LaZnAl2Si (space group I4mm) | r2SCAN+SOC | enthalpy of formation: -0.5 eV/atom
Ir2Cd3 (space group P-3m1, no. 164), on the lattice of Ir2In3 | BEEF-vdW | DOS within ~0.2 eV of E_F: 0.741 states/eV per atom
InGa2P2As (space group I-4m2, no. 119), at 1.5 GPa | DFT (PBEsol) | computed energy band gap: 0.8 eV
ScCoFeGe2 (space group I-4m2, no. 119) | DFT (PBEsol) | mean atomic volume: 14 Å³ per atom
MnCo4Pd (space group P2/m, no. 10) | r2SCAN+rVV10 | magnetization M: 1.9 μ_B/atom
CaZr2Pd2 (space group I4/mmm) | DFT (PBEsol) | computed energy band gap: 0.0 eV
In2Al3P2As3 (space group R3m) | DFT (PBEsol) | m_h* (harmonic average over directions): 0.210 m_e | isotropic shear modulus μ (Hill approximation): 35.66 GPa | isotropic Young's modulus in the Voigt–Reuss–Hill (VRH) scheme: 91.39 GPa | elastic stiffness c11: 123.7 GPa | elastic stiffness c12: 45.55 GPa
MgCd3Hg2S6 (space group P3m1), +0.8% uniaxial strain along [11-20] | DFT (PBEsol) | mean atomic volume: 25 Å³ per atom
WAg2Cu (space group P4/mmm) | EAM (force field) | mean atomic volume: 16 Å³ per atom
BeZn2Se2Te (space group P3m1) | PET-OMat-S (machine-learned potential) | enthalpy of formation: -0.6 eV/atom
Ca2AlTaO6 (space group Fm-3m, no. 225) | r2SCAN meta-GGA | maximum zone-centre vibrational frequency of the computational cell: 926.0 cm^-1
Al2SiS (space group I-42d), -2% uniaxial strain along [100] | HSE06 hybrid DFT | computed smallest direct gap: 2.152 eV
sudovikovite (platinum diselenide) | r2SCAN+D3(BJ) | mean atomic volume: 21 Å³ per atom; vs lab value: volume 20.18 Å³/atom (diffraction)
Pb3SnSe2S2 (space group C2/m, no. 12) | DFT (PBEsol) | enthalpy of formation: -0.5 eV/atom
cubic calcium fluoride, -1.5% uniaxial strain along [111] | r2SCAN meta-GGA | mean atomic volume: 13 Å³ per atom; vs lab value: unstrained CaF2 (Fm-3m): volume 13.58 Å³/atom (diffraction)
MgCd2S2Se (space group I-4m2, no. 119), on the lattice of MgZn2S2Se | DFT (PBEsol) | m_h* (harmonic average over directions): 0.373 m_e
BaSbAs (space group Amm2) | HSEsol (remark: doubtful) | DOS within ~0.2 eV of E_F: 0.237 states/eV per atom
ilmenite-type ZnGeO3 (space group R-3) | DFT (PBEsol) | lowest ω_opt(Γ) (< 0 if imaginary): 125.8 cm^-1 | direction-averaged optical dielectric constant: 4.467 | n_∞ (orientational average): 2.113 | double refraction (n_e − n_o): -0.047
Mg2SnGeO6 (space group R3, no. 146) | DFT (PBEsol) | m_h* (harmonic average over directions): 1.868 m_e | isotropic shear modulus μ (Hill approximation): 87.86 GPa | isotropic Young's modulus in the Voigt–Reuss–Hill (VRH) scheme: 223.2 GPa | maximum zone-centre vibrational frequency of the computational cell: 649.9 cm^-1 | formation energy referenced to the R-3 phases of MgGeO3 and MgSnO3: 11.15 meV per atom | isotropic Poisson ratio (VRH): 0.270
La2PSb (space group R-3m) | rev-vdW-DF2 | DOS within ~0.4 eV of E_F: 0.231 states/eV per atom
MgZn3O4 (space group Amm2, no. 38) | PBEsol+D3(BJ) | enthalpy of formation: -1.8 eV/atom
SrCa4Mg (space group P4/mmm) | GAM (remark: without LO-TO splitting) | ω_max(Γ): 215 cm^-1
Co4Ge (space group I4/m, no. 87) | HSE06 hybrid DFT | DOS within ~0.4 eV of E_F: 0.254 states/eV per atom | spin polarization P close to the Fermi level: -2.81 % | maximum site-projected spin moment: 1.867 Bohr magnetons
Y3GaAlSb5 (space group R3m) | r2SCAN meta-GGA | crystal density: 4.431 g/cc | mean NN distance: 2.801 Å | a-axis length: 4.575 Å | c-axis length: 60.32 Å | ⟨d⟩ from the Y site to its 4 NNs: 2.973 Å